First-principles data

Task: estimate the r2SCAN+D4 result for Al5P2AsN2 in I-4m2, No. 119 (at 1.5 gigapascals).
Answer: static permittivity 11.2

Task: estimate the r2SCAN+D3(BJ) result for AsSeCl in R3m, No. 160.
Answer: hole mass (harmonic mean over directions) 0.802 m_e

Q: What does LDA give for W4V2CN5 in P3m1, No. 156 (remark: doubtful: it includes the strain energy of another functional's geometry)?
A: The energy of formation is -0.71 eV per atom.

Q: What does PBEsol give for CoPtGe in F-43m, No. 216?
A: The lowest optical phonon at the zone centre (negative if imaginary) is 200.2 cm⁻¹.

Task: estimate the HISS result for InGaAlSb3 in Cc.
Answer: volume 30.4 Å³ per atom

Q: What does PET-OMAD-S (machine-learned potential) give for GaNbO4 in P21212?
A: The bulk modulus is 176 GPa.

Q: What does HSE06 give for CGeSi3 in R3m, No. 160?
A: The density of states within about 0.2 eV of the Fermi level is 0.056 states/eV per atom.

Q: What does HSE06 give for Tl3AsSe3 in R3m, No. 160?
A: The lattice constant a is 10.16 Å, the lattice constant c is 7.259 Å, the density is 7.107 g/cm³, the mean distance to the nearest neighbour is 2.724 Å, the shortest distance from Tl to its first shell of neighbours is 3.164 Å and the longest distance from Tl to its first shell of neighbours is 4.089 Å.
Experimentally, it has a = 9.87, c = 7.094 Å (single crystal, single-crystal X-ray diffraction) and a density of 7.7 g/cm³.

Task: estimate the SevenNet-l3i5 (machine-learned potential) result for NiIn2 in Fm-3m, No. 225.
Answer: volume 20.3 Å³ per atom

Task: estimate the r²SCAN result for Ta3Ni in P4/mmm, No. 123.
Answer: volume 16.2 Å³ per atom

Task: estimate the HISS result for Sc2LiGa3 in P3m1, No. 156.
Answer: calculated band gap 0.00 eV

Task: estimate the HSE06 result for MoRu2Ni in P-6m2, No. 187 (at 4.5 gigapascals).
Answer: calculated band gap 0.00 eV

Task: estimate the HSEsol result for K2ThBr6 in P-31m, No. 162 (remark: doubtful: the step to a band edge, which was taken from another method's bands, may not hold here).
Answer: calculated band gap 5.53 eV

Task: estimate the SOGGA result for Cs2SeI4 in I4/mmm (-2.4% biaxial strain in the (001) plane).
Answer: calculated smallest direct gap 1.542 eV

Task: estimate the HSE06 result for LiCu3 in Pm-3m, No. 221 (shear strain of +1.2% between the [110] and [001] directions) (remark: without LO-TO splitting).
Answer: top optical phonon 398 cm⁻¹

Q: What does r2SCAN+D3(BJ) give for SrO2 in Cmcm, No. 63 (under biaxial strain of -1% in the (001) plane) (remark: without LO-TO splitting)?
A: The top optical phonon is 900 cm⁻¹.
Experimentally, unstrained SrO2 (I4/mmm) has a highest zone-centre phonon of 865 cm⁻¹ (powder, Raman).

Q: What does PET-OMat-S (machine-learned potential) give for NbCdGa2 in P4/mmm, No. 123?
A: The lowest optical phonon at the zone centre (negative if imaginary) is 101.8 cm⁻¹.

Task: estimate the TM result for HfTiMoNi in P4mm.
Answer: volume 15.7 Å³ per atom

Q: What does SevenNet-l3i5 (machine-learned potential) give for SrCaRhGa in R3m?
A: The bulk modulus is 27 GPa.

Q: What does M06 give for Mg3BN3 in P4/mmm, No. 123 (uniaxial strain ∥ [110]: -1.2%)?
A: The calculated band gap is 2.46 eV.

Task: estimate the rigid-ion Morse (force field) result for delafossite ScCuO2 in R-3m (-3.6% uniaxial strain along [0001]).
Answer: energy relative to the unstrained cell 25.93 meV/atom and uniaxial stress, positive in tension -18.17 GPa

Q: What does rVV10 give for VSTe in P3m1, No. 156 (in the SnSTe lattice) (remark: without LO-TO splitting)?
A: The top optical phonon is 245 cm⁻¹.

Q: What does PET-MAD-S 1.6 (machine-learned potential) give for wurtsalt ZnZrN2 in P3m1, No. 156 (ε_biax = +3% in the (0001) plane, all other strains zero)?
A: The energy relative to the unstrained cell is 31.29 meV/atom and the mean in-plane stress, positive in tension is 12.71 GPa.

Task: estimate the PBEsol result for AgV2Ga4 in I4/mmm (remark: without LO-TO splitting).
Answer: top optical phonon 287 cm⁻¹